Simulation summary

r²SCAN run on rhombohedral Ge4SSe4Sn (space group R3m), +1.5% [1-100] uniaxial strain finished: unit-cell parameter c = 53.55 Å, ρ = 5.197 g/cm3, average nearest-neighbour interatomic distance = 2.637 Å, minimum first-shell coordination distance d_min of Se = 2.626 Å, longest center-to-vertex distance in the Se coordination polyhedron = 3.176 Å, average lateral strain = -0.718 %
r²SCAN run on tetragonal AlFeMnMo (space group P4mm), (100)-plane biaxial strain: +2.4% finished: unit-cell parameter c = 5.916 Å, ρ = 7.559 g/cm3, average nearest-neighbour interatomic distance = 2.528 Å, minimum first-shell coordination distance d_min of Al = 2.559 Å, longest center-to-vertex distance in the Al coordination polyhedron = 3.004 Å, out-of-plane strain normal to (100) = -1.490 %
r²SCAN run on MgZn2In2O6 (space group R3m), +2% biaxial strain in the (11-20) plane finished: unit-cell parameter c = 42.38 Å, ρ = 5.593 g/cm3, average nearest-neighbour interatomic distance = 2.011 Å, minimum first-shell coordination distance d_min of O = 1.953 Å, longest center-to-vertex distance in the O coordination polyhedron = 2.265 Å, out-of-plane strain normal to (11-20) = -1.960 %
r²SCAN+rVV10 run on NbF4 (space group I4/mmm), +1% uniaxial strain along [100] finished: unit-cell parameter c = 7.794 Å, ρ = 4.309 g/cm3, average nearest-neighbour interatomic distance = 1.942 Å, minimum first-shell coordination distance d_min of F = 1.874 Å, longest center-to-vertex distance in the F coordination polyhedron = 2.055 Å, average lateral strain = -0.042 % [experimental value: unstrained NbF4 (I4/mmm): a = 4.081, c = 8.162 Å (powder X-ray diffraction); unstrained NbF4 (tetragonal, I4/mmm): density 4.01 g/cm³ (298 K)]
r²SCAN run on tetragonal GeMn2Pt (space group P4/mmm), -2.4% [100] uniaxial strain finished: unit-cell parameter c = 3.896 Å, ρ = 10.59 g/cm3, average nearest-neighbour interatomic distance = 2.733 Å, minimum first-shell coordination distance d_min of Mn = 2.733 Å, longest center-to-vertex distance in the Mn coordination polyhedron = 2.780 Å, average lateral strain = 0.898 %
r²SCAN run on tetragonal O3PbTi, (110)-plane biaxial strain: +2% (remark: doubtful: two programs disagree under PBEsol) finished: unit-cell parameter c = 4.576 Å [experimental value: unstrained O3PbTi (tetragonal perovskite, P4mm): c = 4.14 Å]
HSE06+D3 run on TiP2O6F2 (space group P-3m1), -0.75% biaxial strain in the (0001) plane (remark: doubtful: two programs disagree under rVV10) finished: unit-cell parameter c = 6.089 Å
r²SCAN run on tetragonal LuMo5 (space group P4/mmm), -0.5% [100] uniaxial strain finished: unit-cell parameter c = 10.08 Å, ρ = 10.71 g/cm3, average nearest-neighbour interatomic distance = 2.745 Å, minimum first-shell coordination distance d_min of Mo = 2.682 Å, longest center-to-vertex distance in the Mo coordination polyhedron = 3.184 Å, average lateral strain = 0.140 %